RbAuCl4 [C2/c] by r2SCAN+rVV10 (remark: without LO-TO splitting) -> top zone-centre optical mode 354 cm⁻¹
C7H5NdO7S [P-1] by r2SCAN+rVV10 (remark: without LO-TO splitting) -> top zone-centre optical mode 3552 cm⁻¹
CsLaCdTe3 [Cmcm] by r2SCAN+rVV10 (remark: without LO-TO splitting) -> top zone-centre optical mode 161 cm⁻¹
Ba2SrSnO [Imma] by r2SCAN+rVV10 (remark: has imaginary modes; without LO-TO splitting) -> top zone-centre optical mode 322 cm⁻¹
SiO2 [C2/m] by DFT-r2SCAN (remark: has imaginary modes; without LO-TO splitting) -> top zone-centre optical mode 1260 cm⁻¹; vs measured: SiO2 (P42/mnm): highest zone-centre phonon = 966.2 cm⁻¹ (Raman)
NaYP2O7 [P2_1] by DFT-r2SCAN (remark: without LO-TO splitting) -> top zone-centre optical mode 1201 cm⁻¹
CdGe2O5 [P-1] by DFT-r2SCAN (remark: without LO-TO splitting) -> top zone-centre optical mode 870 cm⁻¹
Nd3FeGaS7 [P6_3] by DFT-r2SCAN (remark: without LO-TO splitting) -> top zone-centre optical mode 381 cm⁻¹
Mg2In3CrS8 [R-3m] by DFT-r2SCAN (remark: without LO-TO splitting) -> top zone-centre optical mode 368 cm⁻¹
Ba3CaPdO6 [R-3c] by DFT-r2SCAN (remark: without LO-TO splitting) -> top zone-centre optical mode 531 cm⁻¹
Ba2Fe2N3 [Cmce] by DFT-r2SCAN (remark: has imaginary modes; without LO-TO splitting) -> top zone-centre optical mode 743 cm⁻¹
C15 SrIr2 by DFT-r2SCAN (remark: without LO-TO splitting) -> top zone-centre optical mode 188 cm⁻¹